Simulation summary

Calculations on IrGa2 in C2/m with DFT-PBEsol yield a formation energy per atom of -0.4 eV atom⁻¹. With DFT-r2SCAN, we obtain for Ba2 Ga1 Hg3 Sr2 in Pmm2 (1 + 1 superlattice) a formation energy per atom of -0.5 eV atom⁻¹. With DFT-HSE06, we obtain for C4 Fe2 La1 Y1 in P1 (1 + 1 superlattice) (remark: doubtful: it includes the strain energy of another functional's geometry) a formation energy per atom of -0.1 eV atom⁻¹. With DFT-HSE06, we obtain for Rb2InGaAs2H2 in P3m1 (2 + 2 superlattice) a volumetric mass density of 4.214 g/cm^3, an average nearest-neighbor distance of 2.211 Å, a lattice constant a of 4.222 Å, a c-axis length of 25.90 Å, a mean nearest-neighbor distance dNN(Ga) of 1.637 Å and a mean nearest-neighbor distance dNN(In) of 1.830 Å. Calculations on As1 P1 Pd1 Y1 in P4/nmm with DFT-PBEsol yield a c33 of 161.9 GPa, a c44 of 43.43 GPa, a highest Γ-point phonon frequency of the simulation cell of 261.7 1/cm, a Hill-averaged Poisson ratio of 0.315, a polycrystalline P-wave velocity of 4.819 km s⁻¹ and an aggregate shear-wave velocity VS of 2.505 km s⁻¹. With DFT-r2SCAN, we obtain for Co1 Cr1 Fe1 Ru1 in I-4m2 (1 + 1 superlattice) (remark: doubtful) a total magnetic moment per atom of 0.6 Bohr magnetons per atom. With Stillinger-Weber (force field), we obtain for ordered Hg0.5Zn0.25Cd0.25S in Pm (2 + 2 superlattice) a cell volume per atom of 24 Å³/atom. Calculations on ordered Hf0.5Zr0.5NiSi2 in P4mm with MACE-MPA-0 (machine-learned potential) yield a c44 of 118.5 GPa, a highest Γ-point phonon frequency of the simulation cell of 349.9 1/cm, a Hill-averaged Poisson ratio of 0.229, a polycrystalline P-wave velocity of 6.075 km s⁻¹, an aggregate shear-wave velocity VS of 3.601 km s⁻¹ and a Debye temperature derived from elastic moduli of 480.8 K. With r²SCAN-L, we obtain for ordered GaP0.5Sb0.5 in C2/m a density of states N(E) averaged over approximately EF ± 0.4 eV of 0.406 states/eV per atom. With DFT (LDA), we obtain for Ag1 Hf2 N1 in P6_3/mmc a formation energy per atom of -1.2 eV atom⁻¹. With PET-OMat-S (machine-learned potential), we obtain for Ag1 Au1 Mg4 Ni1 Rh1 in R3m (1 + 1 superlattice) a formation energy per atom of -0.4 eV atom⁻¹. Calculations on Br1 Ce1 Se1 in P4/nmm with DFT-r2SCAN yield a total magnetic moment per atom of 0.3 Bohr magnetons per atom. Calculations on rock-salt tantalum monocarbide in Fm-3m with AM05 yield a density of states N(E) averaged over approximately EF ± 0.4 eV of 0.316 states/eV per atom. With DFT-r2SCAN, we obtain for ordered Ba0.5Ca0.5Se0.5Te0.5 in P2_1/m (remark: doubtful) a CBM effective mass of 0.40 m0. Calculations on ordered Ba0.5Sr0.5CuSi2 in C2/m (2 + 2 superlattice) with MACE-MPA-0 (machine-learned potential) yield a formation energy per atom of -0.3 eV atom⁻¹. With DFT-r2SCAN, we obtain for B3 C2 Gd2 in Cmmm a cell volume per atom of 12 Å³/atom. With DFT-PBEsol, we obtain for BaMgSbH in P4/nmm an orientationally averaged effective hole mass (harmonic average) of 0.353 m0. Calculations on ordered RhAl0.5Ga0.5 in Fm-3m (1 + 1 superlattice) with DFT-r2SCAN yield a density of states N(E) averaged over approximately EF ± 0.4 eV of 0.369 states/eV per atom. With DFT-PBEsol, we obtain for CoNiCu2 in Imm2 a total magnetic moment per atom of 0.5 Bohr magnetons per atom. With DFT-r2SCAN, we obtain for scheelite-type yttrium orthotantalate (remark: doubtful) an orientationally averaged effective hole mass (harmonic average) of 2.090 m0. With r²SCAN+rVV10, we obtain for Ti2PdIrSiGe in Pm (1 + 1 superlattice) a calculated VBM–CBM gap of 0.0 eV. With DFT-HSE06, we obtain for a two-dimensional structure of chromium thiochloride (two layers, parallel, Cl over Cr) a calculated VBM–CBM gap of 2.3 eV. With SevenNet-0 (machine-learned potential), we obtain for Co1 Mn1 N2 in P-4m2 (2 + 2 superlattice) a cell volume per atom of 10 Å³/atom. Calculations on rock-salt cadmium(II) selenide with CHGNet 0.3.0 (machine-learned potential) yield a cell volume per atom of 24 Å³/atom. Experiment gives CdSe (P63mc) a volume of 28.05 Å³/atom (diffraction).